DFT results

Pt₁₀CuAg in Cm by DFT (PBEsol) -> electronic DOS in a window of about ±0.4 eV centered on the Fermi energy 1.373 states/eV per atom, ΔH_mix relative to Pt₅Cu (Amm2) and Pt₅Ag (Amm2) 4.445 meV per atom
TaCrP in P-62m by rSCAN -> electronic DOS in a window of about ±0.4 eV centered on the Fermi energy 0.670 states/eV per atom, maximum local spin moment 0.000 μB
Pd₃Cu₅ in Cmmm by DFT (PBEsol) -> electronic DOS in a window of about ±0.4 eV centered on the Fermi energy 0.574 states/eV per atom
Nb₆WC₂N₅ in P1, neutral V_Nb (site 1 of 6), 28-atom supercell by DFT-LDA (remark: doubtful: the average over energy may be far from the value at the Fermi level itself, and can even change the other way) -> electronic DOS in a window of about ±0.4 eV centered on the Fermi energy 0.319 states/eV per atom
Ta2MoZn in P4/mmm, In substituting for Zn, 1 in 8 by DFT (PBEsol) -> electronic DOS in a window of about ±0.4 eV centered on the Fermi energy 0.483 states/eV per atom
Sr2CaAl9 in R-3m, Ba substituting for Sr, 1 in 8 by WC -> electronic DOS in a window of about ±0.4 eV centered on the Fermi energy 0.412 states/eV per atom
SrCu3 in R-3m by PBEsol+D3 -> electronic DOS in a window of about ±0.4 eV centered on the Fermi energy 0.410 states/eV per atom
Hf₃Rh₂Co in P4/mmm by MS-B86bl (remark: doubtful: a missing or small moment may come from starting with too little spin, or none) -> electronic DOS in a window of about ±0.4 eV centered on the Fermi energy 0.931 states/eV per atom
MoN in Pm3̄m, C_N, 1-in-12 replacement by DFT (PBEsol) -> electronic DOS in a window of about ±0.4 eV centered on the Fermi energy 0.380 states/eV per atom
Yb₃Ag₂HgGe₃ in Amm2 by TPSS -> electronic DOS in a window of about ±0.4 eV centered on the Fermi energy 0.491 states/eV per atom
DyIr₂Si₂ in I4/mmm by DFT (PBEsol) -> electronic DOS in a window of about ±0.4 eV centered on the Fermi energy 1.107 states/eV per atom, spin polarization near EF -71.74 %, maximum local spin moment 4.705 μB; vs experiment: ordered moment = 10 μB (for Dy, neutron diffraction and Mössbauer study)
Ti3VC3 in Cmcm, neutral Ti vacancy (site 2 of 2), 28-atom cell by DFT (PBEsol) (remark: doubtful: the average over energy may be far from the value at the Fermi level itself, and can even change the other way) -> electronic DOS in a window of about ±0.4 eV centered on the Fermi energy 0.527 states/eV per atom